First-principles data

Compound & Symmetry & Case & Functional & Result & experimental value \\
\hline
ZrHfO4 & No. 14 & - & DFT-r2SCAN & volume per atom 13 Å³/atom & - \\
GaAl4As5 & Cm & - & PBE0@PBE & calculated energy band gap 2.7 eV & - \\
Ba2ZrSnO6 & I4/m & on the lattice of Sr2ZrSnO6 & optB88-vdW & calculated energy band gap 4.9 eV & unstrained BaZr0.5Sn0.5O3 (alloy, Pm-3m): band gap = 4.2 eV (UV-vis diffuse reflectance at room temperature) \\
cubic BaTiO3 & Pm-3m & -2.4% uniaxial strain along [110] & DFT-r2SCAN & lowest zone-centre optic mode frequency (negative when imaginary) -247.0 cm^-1 & - \\